Computed values

BiSb₃Se₆ in Pm was studied in PET-OMAD-S+D3(BJ) (machine-learned potential), where its incompressibility equals 49 GPa.
HfZrB4 in Immm was studied in PBEsol, where its resistivity ρ at 300 K equals 4.8 μΩ cm.
CaTlAlS4 in Cmcm (on the lattice of CaInAlS4) was studied in B3LYP, where its computed band gap equals 2.22 eV.
Ca₂N₂S in C2/c (+1.6% [010] uniaxial strain, lateral dimensions fixed) was studied in HSE06 (remark: doubtful), where its computed direct band gap equals 0.513 eV.
TiNbRu₂ in P4/mmm was studied in HSE12, where its single-crystal elastic constant C13 equals 171.1 GPa, its single-crystal elastic constant C33 equals 441.9 GPa, its single-crystal elastic constant C44 equals 109.4 GPa, its Hill-averaged Poisson ratio equals 0.300, its longitudinal sound speed in the polycrystalline material equals 6.621 km/s and its isotropic aggregate V_S equals 3.537 km/s.
CdZnSeTe in R3m was studied in PET-OMAD-S (machine-learned potential) (remark: without LO-TO splitting), where its maximum zone-center phonon frequency (no LO-TO splitting) equals 207 cm-1.
Within PBEsol, Zr₃In in P6₃/mmc is found to have a cell volume per atom of 21.6 Å³/atom. Experimentally, Zr3In (Pm-3m) has a volume of 22.18 Å³/atom (diffraction).
Within r2SCAN, KCu2BiCl6 in R-3 is found to have an a of 6.889 Å, a cell parameter along the c axis of 21.10 Å, a ρ of 3.377 g/cm^3, a mean nearest-neighbour (NN) spacing of 2.362 Å and an average bond length from Cu to its 3 closest atoms of 2.221 Å.
VMoSiGe₃ in Cm was studied in HSE12, where its cell volume per atom equals 14.0 Å³/atom.
Within r2SCAN, Sr₂CuGa in R3m is found to have a resistivity ρ at 300 K of 46.2 μΩ cm.
NaBiSeTe in R3m was studied in vdW-DF-C09, where its formation energy from the elements equals -0.68 eV/atom.
SrAlGaS₂Se₂ in Ama2 was studied in PBEsol, where its longitudinal sound speed in the polycrystalline material equals 4.122 km/s, its isotropic aggregate V_S equals 2.393 km/s and its θ_D from elastic constants equals 272.2 K.
Sr₅MgO₆ in C2/m ((100) in-plane biaxial strain of +1%) was studied in r2SCAN, where its min. optical phonon freq. at Γ (imag. as negative) equals -107.2 cm-1, its average ε_∞ equals 3.530 and its n_∞ (orientational average) equals 1.879.
Rb₂AuCuTe₂ in P6̄m2 (same cell size and shape as K₂AuCuTe₂) was studied in HSE06, where its computed direct band gap equals 0.463 eV.
Within r2SCAN, MoC in Cmcm (remark: without LO-TO splitting) is found to have a maximum zone-center phonon frequency (no LO-TO splitting) of 533 cm-1.
Within r2SCAN, TiPt₅ in Cmmm is found to have a ρ of 18.70 g/cm^3, a mean nearest-neighbour (NN) spacing of 2.718 Å, an a of 3.879 Å, a b lattice parameter of 11.81 Å, a cell parameter along the c axis of 3.967 Å and a mean distance d_avg of the 12 nearest atoms from the Pt site of 2.784 Å.
InB₃P₂Sb₂ in P3m1 was studied in HISS (remark: doubtful), where its computed direct band gap equals 0.426 eV.
Within SCAN, Cs₄Mg₂Cd₂AsP₃ in Fmm2 is found to have a computed band gap of 1.10 eV.
Within PBEsol, HfZrN₂ in P3̄m1 is found to have an incompressibility of 272 GPa.
Zn₂GeSiBiSb₃ in P1 was studied in PBEsol, where its electronic DOS in a window of about ±0.2 eV centered on the Fermi energy equals 0.027 states/eV per atom.
Within r2SCAN, Ga₂Al₂N₃Sb in Cmm2 (remark: without LO-TO splitting) is found to have a maximum zone-center phonon frequency (no LO-TO splitting) of 552 cm-1.
Zr₃FeRh₂ in P4/mmm was studied in vdW-DF2, where its electronic DOS in a window of about ±0.2 eV centered on the Fermi energy equals 0.876 states/eV per atom, its spin polarization near E_F equals 11.67 % and its max. atomic spin moment m_s equals 1.097 Bohr magnetons.
Within r2SCAN, Zr₂VFe₃ in R3̄m (remark: doubtful) is found to have a formation energy from the elements of -0.15 eV/atom.
MgSnBr6 in R-3 (+1.5% biaxial strain in the (0001) plane) was studied in EV93, where its average ε_∞ equals 4.359 and its n_∞ (orientational average) equals 2.088.